formula, space group, case, method, remark, result, experiment
NbCo2Cu3Al2, "P3m1, no. 156", -, SevenNet-0 (machine-learned potential), without LO-TO splitting, highest optical phonon frequency at Γ 365 cm^-1, -
CrAu3, "P63/mmc, no. 194", spins 90° spiral, BLYP, -, net magnetic moment μ 0.00 μB/atom, -
PF3, "Ama2, no. 40", +1.5% biaxial strain in the (100) plane, HSE06+D3, -, largest P–ligand distance in the first coordination shell 1.578 Å; (100) out-of-plane strain -0.854 %, -
Ge2CdS2Te, "P-3m1, no. 164", -, DFT-HSE06, doubtful: it includes the strain energy of another functional's geometry, formation energy -0.20 eV atom⁻¹, -
RuFeP4, "P2/m, no. 10", "+2% biaxial strain in the (001) plane, other dimensions held", WC, -, computed band gap 0.18 eV, -
B6As5Sb, Cm, +1% biaxial strain in the (001) plane, GFN1-xTB (tight binding), -, directionally averaged hole effective mass (harmonic mean) 0.198 m₀; strain-induced change in total energy 2.643 meV/atom; mean biaxial stress (tension positive) 3.058 GPa, -
Cr2Ga2Se5, "P-3m1, no. 164", -, rVV10, doubtful, spin polarisation in the vicinity of the Fermi level 64.57 %, -
InGa2TeSe2, P3m1, at 2 GPa, M06-HF, -, computed band gap 5.26 eV, -
HfSn3O8, "P422, no. 89", -, DFT-HSE06, -, mean atomic volume 11.0 Å3/atom, -
Ag7In, "Pmmm, no. 47", -, vdW-DF3-opt2, -, mean atomic volume 17.8 Å3/atom, -
VHf4S4Se6, "P3m1, no. 156", -, rev-vdW-DF2, -, D_calc 6.695 g/cm^3; mean nearest-neighbour (NN) spacing 2.581 Å; a 3.621 Å; unit cell dimension c 29.86 Å; average Hf-site bond length (6 nearest neighbors) 2.625 Å, -
BaNi4O8, "R-3m, no. 166", -, r2SCAN-L, -, net magnetic moment μ 0.15 μB/atom, -
Mg2Ta2O7, "C2/m, no. 12", on the lattice of Mg2V2O7, DFT-HSE06, -, computed smallest direct gap 5.306 eV, -
LuAl2CNO, "R-3m, no. 166", -, DFT-PBEsol, -, formation energy -1.63 eV atom⁻¹, -
CaAgAs, "P63mc, no. 186", -, DFT-PBEsol, -, C44 36.79 GPa; Voigt-Reuss-Hill Poisson ratio ν_VRH 0.264; polycrystalline longitudinal elastic wave velocity vl 4.219 km/s; transverse acoustic velocity vT in polycrystalline form 2.389 km/s; θD from elastic constants 285.5 K, "CaAgAs (P-62m): Debye temperature = 278 K (single crystal, calorimetric, low-temperature Cp/T fit with T^3 and T^5 terms)"
MnPt4Co5, "P4/m, no. 83", -, DFT (LDA), -, net magnetic moment μ 1.14 μB/atom, -
CoNiCu4Al4, Cm, +0.5% uniaxial strain along [001], DFT-PBEsol, -, electronic density of states near the Fermi level (within about 0.2 eV) 0.536 states/eV per atom; strain-induced change in total energy 0.106 meV/atom; uniaxial normal stress (compression negative) 0.666 GPa, -
Hf2Nb3MoN6, "Amm2, no. 38", -, DFT-r2SCAN, -, mean atomic volume 10.8 Å3/atom, -
Ga5N3Sb2, "R3m, no. 160", -, PET-OMAD-S (machine-learned potential), -, frequency of the lowest Γ-point optical mode (negative values denote imaginary frequencies) -31.51 cm^-1, -
Ga3In4As4Sb3, R3m, -, DFT-PBEsol, -, mean atomic volume 28.4 Å3/atom, -
C26H10F2N4S2, "P-1, no. 2", at 4 GPa, r2SCAN+D3(BJ), doubtful: the cell isn't fully relaxed, conduction-band effective mass 0.78 m₀, -
Al5P2AsSb2, "I-4m2, no. 119", -, PBEsol+D3, -, computed band gap 0.72 eV, -
Nb2Si3C5, "I-4m2, no. 119", -1.2% biaxial strain in the (001) plane, SevenNet-l3i5 (machine-learned potential), -, mean atomic volume 11.9 Å3/atom, -
MoP2, "Pa-3, no. 205", -, PBEsol+DMFT, -, largest persistent d-electron local moment in the paramagnet 2.006 μ_B; maximum instantaneous local moment of a d shell 2.550 μ_B, -